Computed values

| crystal | symmetry | case | functional | V/N [A^3/atom] | experimental value |
|---|---|---|---|---|---|
| BaMgPO4F | C2/c | - | hybrid DFT (HSE06) | 13 | - |
| tetragonal Al2 As1 Ga1 N2 | I4̄m2 | - | PET-OMat-S (machine-learned potential) | 14 | - |
| WC-type ZrTe | - | +0.8% biaxial strain in the (10-10) plane | PET-OMat-S (machine-learned potential) | 24 | unstrained ZrTe (P-6m2): volume 23.63 Å³/atom (diffraction) |
| GaAlPSb | Pmm2 | - | DFT (r2SCAN) | 25 | - |
| rhombohedral C1 Ga1 Zr2 | R3m | - | PET-MAD-S 1.6 (machine-learned potential) | 17 | - |
| MnP-type WP | Pnma | -1% biaxial strain in the (010) plane | DFT (r2SCAN) | 14 | unstrained WP (Pnma): volume 14.39 Å³/atom (diffraction) |
| monoclinic Ag1 Ga1 Se3 Zn1 | Cm | - | MACE-MPA-0 (machine-learned potential) | 25 | - |
| α-AgAlO₂ | - | +1.6% biaxial strain in the (10-10) plane | B1WC | 11 | unstrained AgAlO2 (P63/mmc): volume 11.09 Å³/atom (diffraction) |
| tetragonal Al3 B1 Sb4 | P4̄m2 | - | DFT (PBEsol) | 26 | - |
| RbNbS2 | P-6m2 | - | HSE03 | 21 | - |
| Cr2AlB2 | Cmmm | - | DFT (PBEsol) | 9 | - |
| monoclinic Cs1 In1 S2 | C2/c | - | PET-MAD-S 1.6 (machine-learned potential) | 35 | - |
| rhombohedral Nb1 O3 Tl1 | R3m | - | DFT (PBEsol) | 14 | - |
| rhombohedral Lu3 S2 | R3̄m | - | BEEF-vdW | 23 | - |
| rhombohedral Al3 As3 In2 Sb2 | R3m | - | DFT (r2SCAN) | 28 | - |
| tetragonal Co1 Sn2 | I4/mcm | - | DFT (PBEsol) | 18 | volume 18.42 Å³/atom (diffraction) |
| tetragonal Ac1 Ba1 Ga1 O4 | I4mm | - | MACE-MPA-0 (machine-learned potential) | 15 | - |
| rhombohedral Bi2 Cs2 K2 Zn1 | R3̄m | - | SevenNet-0 (machine-learned potential) | 53 | - |
| orthorhombic Mo2 Si4 Ta1 Ti1 | Pmm2 | -3% uniaxial strain along [010] | DFT (r2SCAN) | 15 | - |
| Cs3Bi2Br9 | P-3m1 | - | hybrid DFT (HSE06) | 41 | volume 38.79 Å³/atom (diffraction) |
| rhombohedral Cd1 In2 O6 Si1 | R3 | - | hybrid DFT (HSE06) | 11 | - |
| rhombohedral Cl2 I1 La1 | R3̄m | - | r²SCAN+D3(BJ) | 31 | - |
| hexagonal As5 Mo6 P1 | P6̄2m | - | rev-vdW-DF2 | 16 | - |
| hexagonal Mg1 O2 Zn1 | P6₃mc | at 6 GPa | DFT (PBEsol) | 11 | - |